PET-MAD-S 1.6 (machine-learned potential) gives TiTaCN (space group R3m) an atomic volume of 10.5 Å3/atom.
PBE gives Sn3SiGe4 (space group P-43m) an atomic volume of 27.9 Å3/atom.
SevenNet-0 (machine-learned potential) gives Cs$_2$PdHgI$_3$Cl$_3$ (space group Fmm2) an atomic volume of 39.4 Å3/atom.
Measurements on K (Im-3m) find a volume of 72.23 Å³/atom (78 K, diffraction). r2SCAN+D4 predicts that fcc potassium has an atomic volume of 75.7 Å3/atom.
MACE-MPA-0 (machine-learned potential) predicts that Li4Zn4As3P (space group P-43m) has an atomic volume of 17.3 Å3/atom.
As measured, In2O3 (R-3c) has a volume of 12.61 Å³/atom (diffraction). PBE predicts that corundum-type indium(III) oxide (space group R-3c) has an atomic volume of 13.4 Å3/atom.
PBE+D3(BJ) predicts that BiSb$_7$Te$_{12}$ (space group R3m) has an atomic volume of 31.5 Å3/atom.
PBE gives Mg$_2$MnB$_6$ (space group C2/m) an atomic volume of 9.0 Å3/atom.
PET-OMat-S (machine-learned potential) predicts that YCu$_2$Er (space group Fm-3m) has an atomic volume of 20.5 Å3/atom.
GFN1-xTB (tight binding) gives ordered GaSb$_{0.25}$As$_{0.75}$ (space group P-43m) an atomic volume of 25.3 Å3/atom.
EAM (force field) gives FeCo4 (space group C2/m) an atomic volume of 11.2 Å3/atom.
MACE-MPA-0 (machine-learned potential) predicts that ordered Na$_{0.75}$Li$_{1.25}$Se (space group P-43m) has an atomic volume of 21.7 Å3/atom.
PBEsol gives Hf$_2$CO (space group R-3m) an atomic volume of 12.0 Å3/atom.
SevenNet-l3i5 (machine-learned potential) gives titanium orthosilicate (space group Cmmm) an atomic volume of 9.3 Å3/atom.
SevenNet-l3i5+D3(BJ) (machine-learned potential) predicts that zinc-blende aluminum phosphide has an atomic volume of 20.2 Å3/atom.
Experiment gives TiO2 (P42/mnm) a volume of 10.39 Å³/atom (300 K, diffraction). MACE-MPA-0 (machine-learned potential) gives pyrite-type TiO2 (space group Pa-3) an atomic volume of 9.8 Å3/atom.
PBEsol predicts that Hf2ZrTiN4 (space group C2/m) has an atomic volume of 11.0 Å3/atom.
PBE predicts that In$_2$AlAs$_2$Sb (space group Imm2) has an atomic volume of 29.5 Å3/atom.
In the lab, HfNBr (Pmmn) shows a volume of 21.12 Å³/atom (diffraction). CHGNet 0.3.0+D3(BJ) (machine-learned potential) gives HfNBr (space group Pmmn) an atomic volume of 20.9 Å3/atom.
PBE gives Si$_6$C$_3$SnGe$_2$ (space group Cm) an atomic volume of 16.9 Å3/atom.
SevenNet-l3i5 (machine-learned potential) gives Au$_8$PbGe$_3$ (space group P-4m2) an atomic volume of 21.2 Å3/atom.
Experimentally, YSb (Fm-3m) has a volume of 29.28 Å³/atom (diffraction). PBEsol gives NaCl-type yttrium antimonide an atomic volume of 28.6 Å3/atom.
PET-OMAD-S (machine-learned potential) gives In3AlGa2P3As3 (space group Cm) an atomic volume of 24.1 Å3/atom.
PBE predicts that RuSi$_2$ (space group Fm-3m) has an atomic volume of 15.2 Å3/atom.
PET-OMAD-S (machine-learned potential) gives ordered Mg$_{0.75}$Zn$_{0.25}$O (space group R-3m) an atomic volume of 9.5 Å3/atom.
Experiment gives CuZr2 (I4/mmm) a volume of 19.33 Å³/atom (diffraction). SevenNet-0 (machine-learned potential) predicts that tetragonal CuZr$_2$ has an atomic volume of 19.5 Å3/atom.
In the lab, Te (P3221) shows a volume of 33.77 Å³/atom (diffraction). PET-OMAD-S+D3(BJ) (machine-learned potential) gives Te (space group C2) (remark: doubtful) an atomic volume of 29.7 Å3/atom.
PET-OMAD-S (machine-learned potential) predicts that In$_5$N$_2$As$_3$ (space group R3m) has an atomic volume of 22.7 Å3/atom.
In the lab, LiH2OBr (Cmcm) shows a volume of 12.80 Å³/atom (diffraction). PBE+D3 predicts that LiH2OBr (space group Cmcm) has an atomic volume of 12.4 Å3/atom.
PET-MAD-S 1.6 (machine-learned potential) gives W2MoGe6 (space group C222) an atomic volume of 14.9 Å3/atom.
PBEsol predicts that YPtCd (space group I4mm) has an atomic volume of 20.4 Å3/atom.
As measured, TiH2 (I4/mmm) has a volume of 7.25 Å³/atom (diffraction). PET-OMAD-S (machine-learned potential) predicts that epsilon-titanium hydride has an atomic volume of 7.0 Å3/atom.